PBE+D3(BJ) run on La₄InSnGe₄ (P4/m, no. 83), neutral Ge vacancy defect (VGe), 30-atom simulation cell finished: electronic density of states near the Fermi level (within about 0.4 eV) = 0.519 states/eV per atom
MACE-MPA-0 (machine-learned potential) run on ordered Zr₀.₅Ti₀.₅O₂ (I4̄m2, no. 119), neutral Zr vacancy defect (VZr), 30 atoms per supercell, pure elements as reference finished: defect formation enthalpy ΔH_f = 14.84 eV
GGA-PBE run on InAs (P3m1, no. 156) finished: length of lattice vector a = 4.356 Å, lattice parameter c = 7.158 Å
PBE0 run on MgGeN₂ (P3m1, no. 156), neutral N vacancy defect (VN) (next to 1 Ge), 36-atom simulation cell finished: theoretical largest spacing between adjacent energy levels near the Fermi level = 1.901 eV, theoretical HOMO-LUMO gap = 0.000 eV; vs measured: MgGeN2 (Pna21): band gap = 4.28 eV (film, optical transmittance)
PBE+D3(BJ) run on ordered Sb₂Se₁.₅Te₁.₅ (Pmn2₁, no. 31), 2D slab, layer count 2 finished: mean distance to the closest neighbouring atom = 2.781 Å, thickness excluding van der Waals radii = 24.01 Å, average spacing between neighboring layers = 12.21 Å
GGA-PBEsol run on Zr4CrN5 (Immm), neutral Zr vacancy (site 2 of 2), 30-atom cell, from the pure elements finished: defect formation enthalpy ΔH_f = 4.09 eV
GGA-PBEsol run on MgO (F4̄3m, no. 216), (1 1 0) surface plane, film thickness 9.8 Å finished: theoretical band gap = 2.83 eV; vs measured: bulk MgO (rock-salt, Fm-3m): band gap = 8.0 eV (approximate value)
r2SCAN meta-GGA run on wurtzite MgTe, (112̄0) surface plane, film thickness 9.2 Å finished: electron affinity (EA) = 2.95 eV